| crystal | symmetry | method | volume per atom [A^3/atom] | lab value |
|---|---|---|---|---|
| ZrTaVO7 | P2/c | r2SCAN+rVV10 | 13.8 | - |
| Sc2 Sn1 Te5 | Cm | r2SCAN+rVV10 | 30.8 | - |
| Al2 Ge1 Ni1 O6 | R3 | HSE06 | 8.9 | - |
| Na2Mn2GeO5 | Pnma | r2SCAN | 13.0 | - |
| K2 Na1 Ni3 O6 | P1̄ | r2SCAN | 14.0 | - |
| Ge1 O7 W2 | P2₁ | r2SCAN+U+rVV10 | 10.9 | - |
| Ag1 Hg1 Sb1 Sn1 Sr2 | P3m1 | r2SCAN+rVV10 | 28.9 | - |
| Fe1 Mo2 Ru2 Si1 | P6̄m2 | r2SCAN | 14.0 | - |
| FeMo3O6 | Pc | r2SCANh | 11.0 | - |
| O4 V3 | I4₁md | HSE06 | 10.0 | - |
| Hf1 Mg1 N3 V1 | C2/m | r2SCAN | 10.3 | - |
| La2 Rh1 Se6 Zn1 | P1 | r2SCAN+rVV10 | 23.6 | - |
| B1 La1 Rh1 | C2/m | r2SCAN | 17.1 | - |
| As2O3 | P21 | HSE06+D3 | 15.8 | As2O3 (P21/c): volume 15.30 Å³/atom (diffraction) |
| half-Heusler LiInSn | - | r2SCAN+rVV10 | 25.0 | volume 24.80 Å³/atom (diffraction) |
| Au1 Mn1 Si2 | P2₁/m | r2SCAN | 15.2 | - |